Calculated properties

Sb2 Te3 (R-3c) | r²SCAN-L | volume per atom: 36.7 Å3/atom; vs observed: Sb2 Te3 (R-3m): volume = 31.97 Å³/atom (302 K, diffraction)
MnNiZn2 (I4/mmm), at 3 GPa | HISS (remark: doubtful: it relaxed to a cell whose proportions differ from the given one's by over 8%) | calculated E_gap: 0.00 eV
Al1 Bi1 Ga1 N1 (Pmn21), constrained to the GaAlNSb lattice | DFT (LDA) | average DOS within approximately ±0.2 eV of the Fermi level: 0.314 states/eV per atom
CdGeP2 chalcopyrite | DFT-PBEsol | bulk modulus B: 75 GPa
pseudobrookite MgTi2O5, +0.8% biaxial strain parallel to (010) | DFT-r2SCAN | calculated minimum direct band gap: 3.306 eV; vs observed: unstrained MgTi2O5 (Cmcm): band gap = 3.6 eV (298 K)
CTe2 (Pbcn), -2.4% biaxial strain in the (001) plane | r²SCAN+D3(BJ) | calculated minimum direct band gap: 0.826 eV
Co1 Pt4 (I4/mmm), non-spin-polarized | DFT-PBEsol | volume per atom: 14.0 Å3/atom
Pd3In4 (C2/m) | SevenNet-0 (machine-learned potential) | formation energy: -0.46 eV/atom
Cr1 Li1 Te2 (P-3m1), parallel spin configuration | DFT-PBEsol | largest single-site spin moment (m_max): 3.017 μ_B; vs observed: Cr1 Li1 Te2 (P-3m1): ordered moment = 3.09 μB (for Cr, 1.8 K, neutron powder diffraction)
Mo1 N1 Ta1 (P4/nmm) | HSE12 | average DOS within approximately ±0.2 eV of the Fermi level: 0.177 states/eV per atom
Ba3 Sn5 (Cmcm), +3% biaxial strain parallel to (001) | SG4 | E(ε) − E(0): 12.41 meV/atom | mean in-plane stress (negative in compression): 1.922 GPa
Li3VO4 (I-42m) | DFT-PBEsol | length of lattice vector a: 4.419 angstrom | unit cell dimension c: 8.618 angstrom | D_calc: 2.679 g/cm³ | ⟨dNN⟩: 1.811 angstrom
As1 Hg1 Sb1 (P3m1), +2% biaxial strain in (0001), no Poisson relaxation | mBEEF (remark: doubtful) | E(ε) − E(0): 2.264 meV/atom
Al4SbAs3 (Amm2) | WC (remark: doubtful: it includes the strain energy of another functional's geometry) | formation energy: -0.35 eV/atom
Sc4Mn2Fe2Si3Ge (Pm), +3% biaxial strain in the (010) plane, other dimensions held | HSE12 | calculated E_gap: 0.00 eV
Cr1 O1 (P42/mmc) | DFT-HSE06 | magnetization M: 0.00 Bohr magnetons per atom
ordered Ga0.2Al0.8As0.2Sb0.8 (Imm2) | DFT-PBEsol | directional harmonic mean hole mass ⟨1/mh*⟩⁻¹: 0.147 m_0
Dy1 Pb1 Pt1 (F-43m), constrained to the DyAuPb lattice | PBEsol+U | average DOS within approximately ±0.2 eV of the Fermi level: 3.275 states/eV per atom | average vF: 0.971 10⁵ m/s | spin polarization P close to the Fermi level: -70.20 % | largest single-site spin moment (m_max): 4.883 μ_B
ordered Nb0.375Ta0.625 (P4/mmm) | DFT-PBEsol (remark: doubtful: two programs disagree under PBEsol) | optical constant n at 589 nm: 2.702 | k (589 nm): 2.571
ordered W0.75Mo0.25S2 (Imm2) | optB86b-vdW | directional harmonic mean hole mass ⟨1/mh*⟩⁻¹: 0.731 m_0
Ir1 Pt1 (I41/amd) | HISS | average DOS within approximately ±0.2 eV of the Fermi level: 0.719 states/eV per atom | average vF: 6.218 10⁵ m/s
ZrMn2Cd3 (P4/mmm) | DFT-r2SCAN | magnetization M: 0.00 Bohr magnetons per atom
Ca3 Ni13 Sc2 (R-3m) | DFT-PBE | length of lattice vector a: 4.933 angstrom | unit cell dimension c: 36.23 angstrom
Br2 Mo1 O1 (C2/m), +3.6% biaxial strain in (100), no Poisson relaxation | r²SCAN+rVV10 | average DOS within approximately ±0.2 eV of the Fermi level: 0.427 states/eV per atom | E(ε) − E(0): 45.10 meV/atom | mean in-plane stress (negative in compression): 8.561 GPa